Simulation summary

| Compound | Symmetry | Case | experiment | Theory | Remark | Result |
|---|---|---|---|---|---|---|
| In3AsSb2 | Imm2 | +1.5% uniaxial strain along [100] | - | GGA-PBE | - | lattice constant a 4.667 angstrom; unit cell dimension b 13.77 angstrom; unit-cell parameter c 6.408 angstrom; density 5.347 g/cm³; average nearest-neighbor distance ⟨dNN⟩ 2.755 angstrom; shortest In nearest-neighbour distance 2.685 angstrom |
| FeCoB | Ima2 | +1.5% biaxial strain in the (001) plane | - | LDA | - | electronic density of states near the Fermi level (within about 0.2 eV) 0.834 states/eV per atom; spin polarization near EF -31.22 %; maximum spin magnetic moment on a single atom 1.821 Bohr magnetons |
| ordered Mg0.25Zn0.75O | Amm2 | -3% uniaxial strain along [010], other dimensions held | - | CHGNet 0.3.0 (machine-learned potential) | - | E(ε) − E(0) 5.009 meV atom⁻¹; uniaxial normal stress (compression negative) -4.315 GPa |
| B2 CoFe | Pm-3m | - | saturation moment per atom 2.35 μB (CsCl type (B2), atomically ordered) | rSCAN | - | total magnetic moment per atom 2.41 μB/atom |
| BiTaBr8 | P2/m | - | - | PBE+D3(BJ) | - | density 5.337 g/cm³; average nearest-neighbor distance ⟨dNN⟩ 2.585 angstrom; lattice constant a 6.211 angstrom; unit cell dimension b 7.649 angstrom; unit-cell parameter c 6.747 angstrom; lattice parameter β (conventional cell) 92.56 deg |
| Co3Al4 | C2/m | - | - | GGA-PBEsol | - | average first-shell bond length around the Co site 2.427 angstrom |
| La2ScTiO6 | P4/mmm | at 1.5 GPa | - | SevenNet-0 (machine-learned potential) | - | atomic volume 12.8 Å3/atom |
| La2ScFeO6 | P4/mmm | at 9 GPa | - | GGA-PBE | - | atomic volume 11.9 Å3/atom |
| cubic rubidium magnesium fluoride | - | - | - | r²SCAN | - | wavenumber of the lowest-lying optical phonon at the Brillouin zone centre (negative if imaginary) 154.9 cm^-1; direction-averaged optical dielectric constant 2.145; orientationally averaged refractive index in the long-wavelength limit 1.465; birefringence n∥ − n⊥ relative to the optic axis 0.000 |
| ordered Sn0.75Ge0.25O | Cm | at 6 GPa | - | optB88-vdW | - | atomic volume 16.0 Å3/atom |
| ordered Zn2Ge0.5Si0.5O4 | I-4 | +1% uniaxial strain along [110] | - | r²SCAN | - | calculated Eg 2.96 eV |
| CsKO | F-43m | - | - | WC | - | CBM effective mass 0.36 mₑ |
| ordered Ge0.5Si2.5N4 | I-4 | +1.5% biaxial strain in the (100) plane | - | GGA-PBEsol | without LO-TO splitting | highest-frequency Γ mode without LO–TO splitting 919 cm^-1 |
| PtCoOSe | R3m | - | - | r²SCAN | doubtful | electronic density of states near the Fermi level (within about 0.2 eV) 0.321 states/eV per atom; mean Fermi velocity ⟨vF⟩ 3.951 10⁵ m/s |
| V4Pb4O13 | P1 | - | - | PBE+U | - | atomic volume 13.2 Å3/atom |
| CdI2-type platinum diselenide | - | +1.5% biaxial strain in the (0001) plane | unstrained PtSe2 (1T, P-3m1): a = 3.728, c = 5.081 Å; unstrained PtSe2 (P-3m1): density 9.53 g/cm³ | PBE+D3(BJ) | - | lattice constant a 3.828 angstrom; unit-cell parameter c 4.723 angstrom; density 9.780 g/cm³; average nearest-neighbor distance ⟨dNN⟩ 2.539 angstrom; shortest Se nearest-neighbour distance 2.539 angstrom; distance from selenium to the furthest atom in its first coordination sphere 2.539 angstrom |